Computed values

formula	symmetry	system	measured	functional	remark	result
PdCo$_2$RuGe$_2$	P$\bar{6}$m2	under 10 GPa	-	PBE	doubtful	net magnetic moment 0.27 μB/atom
SnSi3C2Ge2	Pm	at 10 GPa	-	GFN1-xTB (tight binding)	doubtful: it relaxed to a cell whose proportions differ from the given one's by over 8%	density of states within about 0.2 eV of the Fermi level 0.201 states/eV per atom
InSc$_2$BN$_4$	Cm	biaxially strained by +0.75% in the (010) plane	-	PBEsol	-	volume 12.4 Å³/atom
ScFe$_3$Mn$_3$Sn$_6$	P6mm	-	-	SevenNet-0 (machine-learned potential)	-	lowest optical phonon at the zone centre (negative if imaginary) 30.60 cm⁻¹
Ga$_4$P$_2$AsSb	P$\bar{4}$2m	-	-	PBE+D3(BJ)	-	hole mass (harmonic mean over directions) 0.084 m_e; shear modulus (Hill average) 41.64 GPa; Young's modulus (Hill average) 103.3 GPa; elastic constant C11 104.4 GPa; elastic constant C12 46.73 GPa
rhombohedral potassium metaniobate	-	-1.6% [11$\bar{2}$0] uniaxial strain	-	LDA	-	computed band gap 2.00 eV
In$_4$Al$_2$N$_4$AsP	Cm	+3% [010] uniaxial strain	-	PBEsol	-	volume 17.3 Å³/atom
CuGeO$_2$	P4/nmm	under 2.5 GPa	-	PBE	-	volume 14.1 Å³/atom
Zn$_2$GeSiN$_4$	P2$_1$	-	-	PBE	-	computed smallest direct gap 2.536 eV
Ti$_4$Ga$_2$CN	P$\bar{3}$m1	-	-	r2SCAN	-	density of states within about 0.2 eV of the Fermi level 0.399 states/eV per atom
Ta2O5	Pmmn	-1.5% biaxial strain in the (100) plane, other dimensions held	unstrained Ta2O5 (phase not stated): band gap = 3.85 eV (crystalline)	PBE	-	computed band gap 2.24 eV
Sn4C3Ge	P-43m	-	-	LDA	-	shear modulus (Hill average) 59.58 GPa; Young's modulus (Hill average) 151.0 GPa; elastic constant C11 164.6 GPa; elastic constant C12 79.59 GPa; elastic constant C44 74.69 GPa; Poisson's ratio (Hill average) 0.267
LiBaScTeO$_6$	F$\bar{4}$3m	-	-	HSE03	-	computed band gap 2.57 eV
InGaAl2P4	Pm	-1.5% uniaxial strain along [010]	-	r2SCAN	doubtful	mean electron effective mass 0.36 m_e
GeSi7	Pm	+1.2% uniaxial strain along [001]	-	GFN1-xTB (tight binding)	-	volume 22.4 Å³/atom
Ti$_4$Cr$_2$AlSn	R$\bar{3}$m	-	-	r2SCAN	-	density of states within about 0.2 eV of the Fermi level 0.449 states/eV per atom
cubic perovskite lead metastannate	Pm$\bar{3}$m	-	PbSnO3 (Fd-3m): band gap = 2.8 eV (powder, UV-vis diffuse reflectance)	HSE06@PBE	-	computed band gap 3.08 eV
ScGe$_2$BiSe$_5$	P3m1	biaxially strained by +2% in the (0001) plane	-	rev-vdW-DF2	doubtful	density of states within about 0.2 eV of the Fermi level 0.185 states/eV per atom
MnFe4Co2	Fmm2	+0.8% biaxial strain in the (001) plane	-	PBE	-	longest distance from Fe to its first shell of neighbours 2.476 Å; strain normal to the (001) plane -0.561 %
AsMn$_2$SbO$_6$	R3m	-	-	LDA+U	-	net magnetic moment 0.80 μB/atom
MoTaS$_2$Se$_2$	P3m1	-	-	LDA	-	density of states within about 0.2 eV of the Fermi level 0.436 states/eV per atom
Ca2V2O5	Pbam	+2.4% uniaxial strain along [100], other dimensions held	-	PBE	not the ground state	mean distance to the nearest neighbour 2.040 Å; shortest distance from O to its first shell of neighbours 1.937 Å; longest distance from O to its first shell of neighbours 1.976 Å
PbSiAs$_2$	R3m	-	-	vdW-DF-C09	-	formation energy 0.14 eV/atom
gamma′-Cu$_3$Al	-	-	-	PBEsol	-	density of states within about 0.2 eV of the Fermi level 0.323 states/eV per atom
rutile hafnium(IV) oxide	-	-	HfO2 (monoclinic, P21/c): smallest direct gap = 5.61 eV (powder, 300 K, diffuse reflectance)	PBE0@PBE	-	computed smallest direct gap 6.503 eV
In$_2$AlN$_3$	P3m1	biaxially strained by -2% in the (10$\bar{1}$0) plane	-	PBEsol	-	volume 13.5 Å³/atom
Ga$_4$TeSe$_2$S	R3m	+4.5% biaxial strain in (0001), no Poisson relaxation	-	PBE+D3(BJ)	-	computed band gap 0.29 eV
W$_2$SSe$_3$	P$\bar{6}$m2	20% unlike-species pairs, P$\bar{6}$m2 ordering	-	GFN1-xTB (tight binding)	-	volume 18.3 Å³/atom
Zn$_2$PbSn	Pm	+2% biaxial strain in (001), no Poisson relaxation	-	LAK	-	computed band gap 0.00 eV
GeMoS$_4$	Imma	-	-	PET-MAD-S 1.6 (machine-learned potential)	-	bulk modulus 54 GPa
HfSi$_4$C$_3$Ge$_2$	R3m	-	-	r2SCAN	-	density of states within about 0.2 eV of the Fermi level 0.226 states/eV per atom
YSi$_2$TaO$_8$	I$\bar{4}$m2	-	-	PBE	doubtful: it includes the strain energy of another functional's geometry	formation energy -3.06 eV/atom